Simulation summary

Crystal & Symmetry & System & Functional & Result & experiment \\
\hline
Si & Ia-3 & - & EDIP (force field) & Hill-averaged shear modulus G$_{H}$ 14.02 GPa; Young's modulus (Voigt–Reuss–Hill average) 40.50 GPa; total energy with respect to the diamond structure 224.4 meV/atom; isotropic Poisson ratio (VRH) 0.445; H$_{V}$ (empirical estimate) 2.117 GPa; aggregate compressional wave velocity V$_{P}$ 7.502 km/s & Si (Fd-3m): shear modulus 66.2 GPa, Young's modulus 170 GPa (single crystal, LSI chip), Poisson's ratio 0.279, Vickers hardness 12 GPa, longitudinal speed of sound 9.05 km/s \\
Bi1 Br1 O2 Sr1 & Cmcm & - & PET-OMat-S+D3(BJ) (machine-learned potential) & Hill-averaged shear modulus G$_{H}$ 29.75 GPa; Young's modulus (Voigt–Reuss–Hill average) 73.01 GPa; isotropic Poisson ratio (VRH) 0.227; aggregate compressional wave velocity V$_{P}$ 3.611 km/s; aggregate shear-wave velocity V$_{S}$ 2.146 km/s; Debye temperature (elastic) 256.4 K & - \\
Co2 Fe3 Pd1 & P4/mmm & - & PET-OMat-S (machine-learned potential) & Hill-averaged shear modulus G$_{H}$ 68.64 GPa; Young's modulus (Voigt–Reuss–Hill average) 181.9 GPa; single-crystal elastic constant C11 231.9 GPa; single-crystal elastic constant C12 126.8 GPa; single-crystal elastic constant C13 152.3 GPa; single-crystal elastic constant C33 239.0 GPa & - \\
Fe2 O6 Pb1 Ti1 & R3 & - & PET-OMat-S (machine-learned potential) & Hill-averaged shear modulus G$_{H}$ 53.41 GPa; Young's modulus (Voigt–Reuss–Hill average) 142.7 GPa; single-crystal elastic constant C11 252.6 GPa; single-crystal elastic constant C12 123.7 GPa; single-crystal elastic constant C13 87.80 GPa; single-crystal elastic constant C33 211.0 GPa & - \\
bcc Sb & - & - & PET-OMat-S (machine-learned potential) & Hill-averaged shear modulus G$_{H}$ 17.27 GPa; Young's modulus (Voigt–Reuss–Hill average) 47.38 GPa; single-crystal elastic constant C11 82.15 GPa; single-crystal elastic constant C12 51.32 GPa; single-crystal elastic constant C44 18.63 GPa; isotropic Poisson ratio (VRH) 0.372 & Sb (R-3m): shear modulus 19 GPa, Young's modulus 77.9 GPa (as-cast), Poisson's ratio 0.33 (293 K) \\
Cd3 S5 Se3 Zn5 & Cm & - & Stillinger-Weber (force field) & Hill-averaged shear modulus G$_{H}$ 34.38 GPa; Young's modulus (Voigt–Reuss–Hill average) 89.06 GPa & - \\
Pt1 S4 Sn1 & P-3m1 & - & r2SCAN+rVV10 & Hill-averaged shear modulus G$_{H}$ 27.23 GPa; Young's modulus (Voigt–Reuss–Hill average) 67.38 GPa; single-crystal elastic constant C11 169.5 GPa; single-crystal elastic constant C12 47.23 GPa; single-crystal elastic constant C13 18.05 GPa & - \\
WMoTe4 & P-6m2 & - & rev-vdW-DF2 & Hill-averaged shear modulus G$_{H}$ 32.03 GPa; Young's modulus (Voigt–Reuss–Hill average) 75.93 GPa; single-crystal elastic constant C11 129.6 GPa; single-crystal elastic constant C12 28.64 GPa; single-crystal elastic constant C13 11.83 GPa & - \\
ordered HfSe$_{0.5}$Te$_{1.5}$ & Pm & - & PET-MAD-S 1.6 (machine-learned potential) & Hill-averaged shear modulus G$_{H}$ 14.42 GPa; Young's modulus (Voigt–Reuss–Hill average) 34.66 GPa; isotropic Poisson ratio (VRH) 0.202; aggregate compressional wave velocity V$_{P}$ 2.295 km/s; aggregate shear-wave velocity V$_{S}$ 1.402 km/s; Debye temperature (elastic) 146.9 K & - \\
O6 Sn1 Sr1 Ti2 & Fm-3m & - & SevenNet-0 (machine-learned potential) & Hill-averaged shear modulus G$_{H}$ 88.82 GPa; Young's modulus (Voigt–Reuss–Hill average) 226.4 GPa; single-crystal elastic constant C11 286.6 GPa; single-crystal elastic constant C12 108.1 GPa; single-crystal elastic constant C44 88.54 GPa & - \\
YCoS3 & Pm-3m & - & PET-OMat-S (machine-learned potential) & Hill-averaged shear modulus G$_{H}$ 9.06 GPa; Young's modulus (Voigt–Reuss–Hill average) 26.29 GPa; single-crystal elastic constant C11 111.8 GPa; single-crystal elastic constant C12 79.18 GPa; single-crystal elastic constant C44 5.99 GPa & - \\
Mn2 Re1 Sn1 & Fm-3m & - & PET-OMat-S (machine-learned potential) & Hill-averaged shear modulus G$_{H}$ 40.16 GPa; Young's modulus (Voigt–Reuss–Hill average) 113.7 GPa; single-crystal elastic constant C11 252.1 GPa; single-crystal elastic constant C12 212.9 GPa; single-crystal elastic constant C44 64.70 GPa; isotropic Poisson ratio (VRH) 0.416 & - \\
Sn2PbSi5 & P-42m & - & SevenNet-0 (machine-learned potential) & Hill-averaged shear modulus G$_{H}$ 16.83 GPa; Young's modulus (Voigt–Reuss–Hill average) 45.97 GPa; single-crystal elastic constant C11 79.24 GPa; single-crystal elastic constant C12 48.87 GPa; single-crystal elastic constant C13 47.25 GPa; single-crystal elastic constant C33 69.48 GPa & - \\
ordered ZnSe$_{0.5}$Te$_{0.5}$ & P3m1 & - & Stillinger-Weber (force field) & Hill-averaged shear modulus G$_{H}$ 32.72 GPa; Young's modulus (Voigt–Reuss–Hill average) 86.13 GPa; single-crystal elastic constant C11 132.3 GPa; single-crystal elastic constant C12 63.27 GPa; single-crystal elastic constant C13 49.14 GPa; single-crystal elastic constant C33 118.7 GPa & - \\
Sn3Ge2C9 & R3m & - & PET-OMat-S (machine-learned potential) & Hill-averaged shear modulus G$_{H}$ 40.76 GPa; Young's modulus (Voigt–Reuss–Hill average) 109.1 GPa; single-crystal elastic constant C11 243.3 GPa; single-crystal elastic constant C12 102.2 GPa; single-crystal elastic constant C13 36.59 GPa; single-crystal elastic constant C33 195.6 GPa & - \\
C3 Hf1 Ti2 & P-3m1 & - & MACE-MPA-0 (machine-learned potential) & Hill-averaged shear modulus G$_{H}$ 189.8 GPa; Young's modulus (Voigt–Reuss–Hill average) 455.4 GPa; single-crystal elastic constant C11 488.6 GPa; single-crystal elastic constant C12 117.2 GPa; single-crystal elastic constant C13 140.7 GPa; single-crystal elastic constant C33 503.2 GPa & - \\
Cd1 F3 Li1 & Pm-3m & - & DFT-LDA & Hill-averaged shear modulus G$_{H}$ 14.70 GPa; Young's modulus (Voigt–Reuss–Hill average) 41.66 GPa; single-crystal elastic constant C11 167.7 GPa; single-crystal elastic constant C12 41.31 GPa; single-crystal elastic constant C44 1.85 GPa & - \\
In2PAs & P3m1 & - & GFN1-xTB (tight binding) & Hill-averaged shear modulus G$_{H}$ 19.56 GPa; Young's modulus (Voigt–Reuss–Hill average) 52.97 GPa; single-crystal elastic constant C11 88.34 GPa; single-crystal elastic constant C12 48.93 GPa; single-crystal elastic constant C13 40.57 GPa; single-crystal elastic constant C33 109.4 GPa & - \\
C8 Si7 Ta1 & R3m & - & SevenNet-0 (machine-learned potential) & Hill-averaged shear modulus G$_{H}$ 104.8 GPa; Young's modulus (Voigt–Reuss–Hill average) 268.6 GPa; single-crystal elastic constant C11 366.1 GPa; single-crystal elastic constant C12 128.1 GPa; single-crystal elastic constant C13 112.0 GPa; single-crystal elastic constant C33 407.0 GPa & - \\
AlSb & F-43m & - & GGA-PBEsol & Hill-averaged shear modulus G$_{H}$ 29.06 GPa; Young's modulus (Voigt–Reuss–Hill average) 73.96 GPa; single-crystal elastic constant C11 81.13 GPa; single-crystal elastic constant C12 40.81 GPa; single-crystal elastic constant C44 37.12 GPa & shear modulus 33 GPa (polycrystal, 298 K), Young's modulus 83 GPa (polycrystal, 298 K), C11 89.4 GPa (cubic ZnS structure), C12 44.25 GPa (zincblende, 300 K), C44 41.6 GPa (cubic ZnS structure) \\
In2 Mg2 O5 & P6$_{3}$/mmc & - & MACE-MPA-0 (machine-learned potential) & Hill-averaged shear modulus G$_{H}$ 41.86 GPa; Young's modulus (Voigt–Reuss–Hill average) 112.7 GPa; single-crystal elastic constant C11 192.4 GPa; single-crystal elastic constant C12 133.9 GPa; single-crystal elastic constant C13 68.54 GPa; single-crystal elastic constant C33 186.4 GPa & - \\
Ge1 La2 O7 Si1 & Cm & - & SevenNet-l3i5 (machine-learned potential) & Hill-averaged shear modulus G$_{H}$ 33.51 GPa; Young's modulus (Voigt–Reuss–Hill average) 91.04 GPa; isotropic Poisson ratio (VRH) 0.358; aggregate compressional wave velocity V$_{P}$ 5.652 km/s; aggregate shear-wave velocity V$_{S}$ 2.656 km/s; Debye temperature (elastic) 356.3 K & - \\
Mg1 Sc1 & Pm-3m & in the MgAg lattice & PET-MAD-S 1.6 (machine-learned potential) & Hill-averaged shear modulus G$_{H}$ 42.26 GPa; Young's modulus (Voigt–Reuss–Hill average) 111.8 GPa; single-crystal elastic constant C11 124.8 GPa; single-crystal elastic constant C12 95.73 GPa; single-crystal elastic constant C44 83.24 GPa; isotropic Poisson ratio (VRH) 0.323 & - \\
As4 Si3 & P-43m & in the Ge$_{3}$As$_{4}$ lattice & DFT-LDA & Hill-averaged shear modulus G$_{H}$ 37.05 GPa; Young's modulus (Voigt–Reuss–Hill average) 89.33 GPa; single-crystal elastic constant C11 88.09 GPa; single-crystal elastic constant C12 31.80 GPa; single-crystal elastic constant C44 44.53 GPa & - \\